r2SCAN gives the ordered ZnGeAs0.5P1.5 (1 0 0) surface (C2) a surface energy σ of 0.91 J m⁻². r2SCAN+U gives Cu2NiSiO5 (C2/m) an average volume per atom of 11.2 Å3/atom. r2SCAN predicts that Cu3Au-type Ni3In has an average volume per atom of 12.7 Å3/atom. r2SCAN gives the (031) surface of CaAu2 (Imma) a work function of 3.20 eV. harmonic phonons in HSE06 (as a correction to r2SCAN's) predicts that hexagonal YGaO3 (P6_3cm) has a HSE06-calculated single-axis √⟨u²⟩ of O at T = 298 K of 0.071 Å and an average O phonon frequency (HSE06) of 439 cm-1. optB86b-vdW predicts that Ta3In (Pm-3n) has a volumetric mass density of 14.79 g/cm^3, an energy relative to the most stable decomposition products of 128 meV per atom and a DOS at EF of 1.66 per eV per atom. Boltzmann equation in r2SCAN+U predicts that CrVO3 (R3c) (remark: without scattering by spins) has a r2SCAN+U Boltzmann-transport phonon thermal conductivity anisotropy factor (highest/lowest direction) at room temperature of 1.10, a lattice thermal conductivity along the least conductive direction at room temperature (BTE, r2SCAN+U) of 28.06 W m-1 K-1, a r2SCAN+U BTE lattice thermal conductivity κ_lat at room temperature, averaged over x, y and z of 29.00 W m-1 K-1 and an average lattice thermal conductivity at room temperature for a grain size of 50 nm (r2SCAN+U) of 13.0 W m-1 K-1. r2SCAN predicts that MgSn2O5 (Cc) has a bulk modulus B of 164 GPa. r2SCAN gives Sc2GaAs (Cmcm) a width of the spectral range with hyperbolic behavior of 0.26 eV, a chroma √(a*² + b*²) of 3, a color coordinate L* of 73.7, a CIELAB a* of -1, a color coordinate b* of 3 and a minimum plasma frequency over polarization directions of 1.49 eV. r2SCAN with the gap of HSE06, with independent particles gives Zn3Al2Te6 (C2) (gap: HSE06, wavelength: 560, height: 112) a highest principal refractive index n_max (560 nm) of 3.06. HSE06 predicts that Hg(OH)F (P2_12_12_1) has a ΔHf of -1.09 eV atom⁻¹. r2SCAN+rVV10 predicts that Rb2S5 (P2_12_12_1) has a maximum acousto-optic figure of merit M2 for longitudinal waves of 121.40 10⁻¹⁵ s³/kg, a max. Brillouin FOM (n⁷p²/ρv) of 1377.2 10⁻⁹ m² s/kg, a pressure derivative of the average refractive index (dn/dP) of 70.44 10⁻³ per GPa and a maximum stress-optic coefficient of 49.9 per TPa. r2SCAN+rVV10 gives Bi2OSe2 (C2/m) a ΔHf of -0.72 eV atom⁻¹. r2SCAN+U gives BaMo2O3(PO4)(P2O7) (Cc) a ΔHf of -2.46 eV atom⁻¹. r2SCAN predicts that CaPbTe2 (R-3m) has a bulk modulus B of 41 GPa. HSE06 predicts that Y3GaO6 (Cmc2_1) has a HSE06 minimum same-k energy spacing from the lowest conduction band to the next near the conduction band minimum (up to 5 eV) of 0.93 eV. r2SCAN+rVV10 gives MgGa2SnN4 (Pc) a shear modulus G of 85 GPa and an elastic modulus (E) of 219 GPa. Experiment gives GaS (hexagonal, P63/mmc) a density of 3.75 g/cm³. r2SCAN+rVV10 predicts that GaS (R-3m) has a volumetric mass density of 3.91 g/cm^3, an energy relative to the most stable decomposition products of 6 meV per atom and a cohesive energy per atom of 3.82 eV atom⁻¹. r2SCAN+rVV10 predicts that the (11-20) surface of YInO3 (P63cm) has a VBM depth below vacuum of 5.99 eV. r2SCAN predicts that ZrNb2C2 (R-3m) has a vF (rms) of 5.63 10⁵ m/s, a ħω_p,a of 3.79 eV, an unscreened plasma frequency along b of 3.79 eV and a plasma frequency for light polarized along c of 3.40 eV. Measurements on NaMg(SO4)F·2H2O (P21/m) find a volume of 9.78 Å³/atom (diffraction). HSE06 predicts that uklonskovite (NaMg(SO4)F·2H2O) has an average volume per atom of 9.9 Å3/atom. r2SCAN gives La3NiSi3 (Imm2) a bulk modulus B of 70 GPa. r2SCAN gives MnFeGe2 (P21) a maximum local magnetic moment of 2.97 Bohr magnetons, a volume magnetization μ0M of 1.01 T, an absolute DOS spin polarization at EF of 3 % and a ferromagnetic stabilization energy relative to the lowest competing magnetic order of 9 meV per magnetic atom. Eliashberg theory (on r2SCAN's linear response, with PBEsol's spin-orbit correction) gives W3B2 (P4/mbm) an intrinsic coherence length ξ0 (r²SCAN, SOC-corrected where applicable) of 63 nm, a λ × mean-squared phonon energy from r2SCAN (SOC correction included, if any) of 676 meV² and an ωln of 20.6 meV. HSE06 predicts that Tb2Se3 (Pnma) (remark: 4f levels left out) has a computed band-gap energy of 0.96 eV. r2SCAN predicts that Ti8C3N4 (R-3m) has a width of the spectral range with hyperbolic behavior of 0.00 eV, a chroma √(a*² + b*²) of 8, a color coordinate L* of 74, a CIELAB a* of 2, a color coordinate b* of 8 and a minimum plasma frequency over polarization directions of 3.73 eV. r2SCAN, from the Fermi surface gives Ba2IrAu (P-3m1) an average plasma frequency of 2.27 eV. r2SCAN+rVV10 gives SnTe5 (P2/m) a shear modulus G of 12 GPa and an elastic modulus (E) of 33 GPa. G₀W₀@r2SCAN, with spin-orbit coupling where it matters, averaged at 300 K, over all directions predicts that In2GeS (I-42d) has a direction-averaged hole mass from G0W0 of 1.17 m₀. r2SCAN gives the MnBe3 (2 2 1) surface (P4/mmm) a surface energy σ of 2.62 J m⁻². r2SCAN gives the HfRhSi (1 1 2) surface (Pnma) a work function of 4.35 eV. r2SCAN predicts that ZrNb2H6 (Immm) has an average volume per atom of 8.3 Å3/atom.